Simulation summary

[r2SCAN] InGa2 in Fd-3m: DOS within ~0.2 eV of EF = 0.415 states/eV per atom
[PBEsol] Al1 Nb1 O6 Sr2 in I4/m, no. 87 (remark: doubtful): Debye characteristic temperature from elastic data = 618.6 K, hole effective mass mh* harmonically averaged over directions = 1.216 mₑ
[GFN1-xTB (tight binding)] C1 Ge5 Pb1 Si1 in Pmm2, no. 25: cell volume per atom = 22.5 Å3/atom
[r2SCAN] Al1 B8 Cd2 Ta1 in P6/mmm, no. 191, using the Mg2TaAlB8 cell parameters: DOS within ~0.4 eV of EF = 0.149 states/eV per atom
[PBEsol] MgCdHgSe3 in Cm (remark: doubtful): mean electronic dielectric constant ε∞ = 8.395, long-wavelength index of refraction (isotropic average) = 2.897
[r2SCAN] ordered Ga0.75Al0.25P0.5Sb0.5 in Cmm2, no. 35, [001] axis strained by +4.5%, remaining dimensions unchanged: calculated E_gap = 0.42 eV
[r2SCAN] O6 Pb1 Ta2 in P4/mmm, no. 123: cell volume per atom = 13.9 Å3/atom
[PBEsol] 3R-AgAlO2, under an applied pressure of 12 GPa: G_VRH = 62.45 GPa, modulus of elasticity (Hill average) = 171.4 GPa, second-order elastic constant C11 = 380.1 GPa, second-order elastic constant C12 = 120.1 GPa, second-order elastic constant C13 = 108.3 GPa
[PBEsol] Ni1 Si2 in Fm-3m, no. 225, biaxially strained by +1% in the (001) plane: basal-plane resistivity scaling figure of merit (ρ0λ) = 12.48 10⁻¹⁶ Ω m², ρ0λ along c = 13.91 10⁻¹⁶ Ω m², ΔE vs. the undeformed cell = 1.056 meV/atom, mean in-plane stress σ∥ (positive = tensile) = 1.496 GPa
[optB88-vdW] Ba4 O5 Pb1 in I4, no. 79: calculated lowest direct band-gap energy E_dir = 2.650 eV
[PBEsol] RbBiTe2 in R-3m (remark: doubtful): static εr = 28.1
[SOGGA] LaNi2Si in Pmmn: cell volume per atom = 16.7 Å3/atom [experiment: LaNi2Si (R-3m): volume 17.63 Å³/atom (293 K, diffraction)]
[PBEsol] Ba2LaTaS6 in R-3: cell volume per atom = 26.2 Å3/atom
[HSE06+D3(BJ)] Bi1 S1 Sb1 Se1 Te1 in Cm, no. 8: calculated E_gap = 0.30 eV
[PBEsol] As1 Cu3 in Pm-3m, no. 221, under an applied pressure of 3 GPa: frequency of the lowest Γ-point optical mode (negative values denote imaginary frequencies) = 132.3 cm^-1
[HSE06] ordered Mg0.5Cd0.5GeAs2 in I-4, no. 82, [100] axis strained by +2%, remaining dimensions unchanged: mean nearest-neighbour (NN) spacing = 2.504 angstrom, minimum distance from Mg to its nearest neighbors = 2.637 angstrom, distance from Mg to its farthest first-shell neighbor = 2.639 angstrom
[rigid-ion Morse (force field)] Ba2 Ge1 O6 Ti1 in Fm-3m, no. 225: compression modulus = 175 GPa
[r2SCAN] Al2 Ga1 In3 Sb6 in P31m, no. 157: frequency of the lowest Γ-point optical mode (negative values denote imaginary frequencies) = 38.45 cm^-1
[TM] Ta3 W1 in Immm, no. 71: DOS within ~0.2 eV of EF = 0.927 states/eV per atom, average vF = 5.043 10⁵ m/s
[LAK] ordered InGaS2.5Se0.5 in C2, no. 5, -4.5% [100] uniaxial strain: calculated E_gap = 1.12 eV
[PBEsol] Ba2 H1 N1 in P-3m1, no. 164: frequency of the lowest Γ-point optical mode (negative values denote imaginary frequencies) = 79.54 cm^-1
[HSE06] Ge1 Pd1 Pt2 in Fmmm, no. 69 (remark: doubtful: the average over energy may be far from the value at the Fermi level itself, and can even change the other way): DOS within ~0.2 eV of EF = 0.138 states/eV per atom
[HSE03] ScInS2 in P63/mmc: frequency of the lowest Γ-point optical mode (negative values denote imaginary frequencies) = 31.25 cm^-1
[r2SCAN+D3(BJ)] P1 Se4 Y1 in P-1, no. 2, under an applied pressure of 1 GPa (remark: without LO-TO splitting): highest Γ-point phonon frequency = 477 cm^-1